DFT results

OFR2 gives Y2LuGaN (P4/mmm) an average volume per atom of 20 A^3/atom.
WC gives Cd2SeTe (I-42d, tetragonal) (external pressure of 0.5 GPa) an average volume per atom of 31 A^3/atom.
PBEsol gives BaMgIn3 (I-4m2, tetragonal) an average volume per atom of 29 A^3/atom.
PET-MAD-S 1.6 (machine-learned potential) predicts that K2GeSeTe (P21/m, monoclinic) has an average volume per atom of 36 A^3/atom.
HSE06 predicts that V2O (P-3m1, trigonal) has an average volume per atom of 10 A^3/atom.
LDA gives Zr3TiN4O2 (Amm2, orthorhombic) an average volume per atom of 16 A^3/atom.
OFR2 gives VZrCrRu (P4mm, tetragonal) an average volume per atom of 15 A^3/atom.
EAM (force field) gives TaAu5 (C2/m, monoclinic) (remark: doubtful: it relaxed to a cell whose proportions differ from the given one's by over 8%) an average volume per atom of 17 A^3/atom.
PBEsol predicts that Na2ZnSiSe2S2 (C2, monoclinic) has an average volume per atom of 23 A^3/atom.
r2SCAN gives WRuRhPt (Pmmm) an average volume per atom of 14 A^3/atom.
In experiments on unstrained ZnGeAs2 (I-42d), the volume is 22.40 Å³/atom (diffraction). r2SCAN gives chalcopyrite ZnGeAs2 (-3% [100] uniaxial strain) an average volume per atom of 22 A^3/atom.
PBEsol predicts that Ba3GeSe5 (I4/mcm, tetragonal) has an average volume per atom of 30 A^3/atom.
AM05 predicts that Li2SiN2 (I4/mmm, tetragonal) has an average volume per atom of 14 A^3/atom.
When unstrained ZnS (10-layer polytype, P63mc) is measured, the volume is 19.76 Å³/atom (diffraction). r2SCAN gives 10H-ZnS (P63mc) (-2.4% biaxial strain in the (0001) plane) an average volume per atom of 19 A^3/atom.
MS-B86bl gives Ti3Co2Ga (P4/mmm, tetragonal) an average volume per atom of 14 A^3/atom.
r2SCAN gives ZrAg2 (I4/mmm, tetragonal) an average volume per atom of 19 A^3/atom.
HSE06 predicts that HfPt2Zn (P4/mmm, tetragonal) has an average volume per atom of 16 A^3/atom.
Experiment gives unstrained LiZnP (F-43m) a volume of 16.08 Å³/atom (diffraction). PBEsol predicts that Nowotny–Juza LiZnP (biaxially strained by -3% in the (111) plane) has an average volume per atom of 14 A^3/atom.
Experiment gives TiIr (P4/mmm) a volume of 15.21 Å³/atom (diffraction). MACE-MPA-0 (machine-learned potential) gives TiIr (Cmcm, orthorhombic) an average volume per atom of 15 A^3/atom.
PET-OMat-S+D3(BJ) (machine-learned potential) gives AlPS3Se (P1) (-0.8% biaxial strain in the (001) plane) an average volume per atom of 22 A^3/atom.
r2SCAN predicts that Cu2TeS (Cmc21, orthorhombic) has an average volume per atom of 21 A^3/atom.
PET-MAD-S 1.6 (machine-learned potential) predicts that MgHfF6 (R-3, rhombohedral) has an average volume per atom of 16 A^3/atom.
r2SCAN+SOC gives PbGeSi6 (Cm) an average volume per atom of 22 A^3/atom.
In experiments on unstrained BiNbO4 (P-1), the volume is 13.55 Å³/atom (diffraction). HSE06 gives BiNbO4 (Cmc21) (+1.5% uniaxial strain along [010]) an average volume per atom of 14 A^3/atom.